Calculated properties

crystal & symmetry & system & theory & remark & result & measured \\
\hline
PtC₈S₄F₁₂ & P2₁/c & - & r2SCAN+rVV10 & - & modulus of rigidity (G) 6 GPa; elastic modulus 15 GPa & - \\
KAu6In4 & P-6m2 & - & r2SCAN+rVV10 & - & ΔEf -0.22 eV/atom & - \\
Zr₃O & P6₃22 & - & r2SCAN & - & bulk modulus B 141 GPa & - \\
Cd₃Zn₁₂CoSe₁₆ (110) & I4̄3m & - & r2SCAN & - & specific surface energy 0.40 J/m² & - \\
Hf3GeO8 & I-42m & - & r2SCAN+rVV10 & - & relative area of the {001} form in the equilibrium morphology 12 % & - \\
Ra₃SrTi₄O₁₂ (100) & I4mm & - & r2SCAN+rVV10 & from the mean of two faces 3.8 eV apart; a learned potential puts a cut that couldn't be used 0.20 J/m² lower; the crystal distorts in a learned potential & electron affinity Eea calculated with a semilocal XC functional 2.56 eV; ionisation potential from a semi-local functional 4.81 eV & - \\
ordered CdSe₀.₅S₀.₅ & P3m1 & - & r2SCAN & - & ΔEf -0.78 eV/atom & - \\
La₁₀Pb₃Sb₃ & P6̄2m & - & r2SCAN+rVV10 & - & largest atom-resolved magnetic moment 0.42 μB; net magnetization 0.13 T; magnitude of the spin polarisation P at the Fermi energy 11 %; min(E_non-FM) − EFM 16 meV per magnetic atom & - \\
Nb₂MoO₈ & P1 & - & r2SCAN+rVV10 & - & modulus of rigidity (G) 56 GPa; elastic modulus 150 GPa & - \\
Na3Zn2SbO6 & C2/m & - & HSE06 & - & calculated band-gap energy 3.99 eV & - \\
Dy3Sb2Se & Immm & (010) surface & r2SCAN+rVV10 & - & WF 3.26 eV & - \\
AlSbO₃ & R3̄ & - & HSE06 & - & calculated lowest direct bandgap 4.74 eV & - \\
CsPO₂NH & R3̄ & - & r2SCAN & - & modulus of rigidity (G) 13 GPa; elastic modulus 35 GPa & - \\
ScPt₂In₂ & Pmmn & - & r2SCAN+rVV10 & - & volumetric mass density 11.10 g/cc; energy above the convex hull of competing phases 20 meV/atom; energy of cohesion 5.22 eV/atom; electronic DOS g(EF) 0.46 per eV per atom & - \\
Zr₉Co₇In₁₄ & Fm3̄m & - & r2SCAN+rVV10 & - & ΔEf -0.35 eV/atom & - \\
skippenite (Bi2TeSe2) & R-3m & Se on Bi's site & the study of a defect in HSE06 (with r2SCAN+rVV10's lattice and size correction) & - & donor ionisation energy EC − ED calculated with HSE06 0.57 eV; defect acceptor charge transition level (CTL) relative to EV from the HSE06 hybrid functional 0.60 eV; deepest defect transition level measured from the nearer of the VBM and CBM (HSE06) 0.57 eV & - \\
Sc3TeSe & P21/m & (20-1) surface & r2SCAN & - & specific surface energy 0.78 J/m² & - \\
AuAsTe (100) & C2/m & - & r2SCAN+rVV10 & - & specific surface energy 0.35 J/m² & - \\
Y₄P₃Se & I4/mmm & - & r2SCAN & - & modulus of rigidity (G) 64 GPa; elastic modulus 155 GPa & - \\
LaMo₂O₆ & P3̄1m & - & r2SCAN & - & bulk modulus B 143 GPa & - \\
Sr₂₄Hf₆O₃₅Te & P1 & - & r2SCAN & - & bulk modulus B 84 GPa & - \\
LaAg(CO₃)₂ & Pmc2₁ & - & r2SCAN+rVV10 & - & net spin moment 0.00 μB/atom & - \\
ordered HgSe₀.₇₅S₀.₂₅ (100) & Pmn2₁ & - & r2SCAN+rVV10 & perhaps lowered by a distortion & specific surface energy 0.29 J/m² & - \\
Mg₆HfS₈ (100) & Fm3̄m & - & r2SCAN & - & specific surface energy 0.52 J/m² & - \\
Ti₆Rh₇Ga₁₆ (110) & Fm3̄m & - & r2SCAN & - & specific surface energy 1.41 J/m² & - \\
NaY₂NS₂ & P3̄m1 & - & r2SCAN & - & ΔEf -1.97 eV/atom & - \\
La2Fe2Si2C & C2/m & - & r2SCAN & - & volume per atom 18.3 Å³ per atom & - \\
Ca6RuO8 & Fm-3m & - & r2SCAN & - & largest atom-resolved magnetic moment 1.18 μB; net magnetization 0.00 T & - \\
LuZnFeO4 & R3m & - & r2SCAN, by a search for non-collinear orders & - & M_tot (noncollinear) 0.00 μB per formula unit & - \\
orthorhombic antiperovskite Ca₃GeO & Pnma & - & HSE06 with spin-orbit coupling & - & calculated band-gap energy 0.63 eV & Ca3GeO (Imma): band gap = 0.8 eV (powder, diffuse reflectance) \\
AlB2-type TaB₂ & - & - & r2SCAN & - & modulus of rigidity (G) 205 GPa; elastic modulus 507 GPa & shear modulus = 228 GPa (powder), Young's modulus = 550 GPa \\
Ca₁₆Mg₇MnBi₁₆ & P1 & - & r2SCAN+rVV10 & - & volume per atom 30.9 Å³ per atom & - \\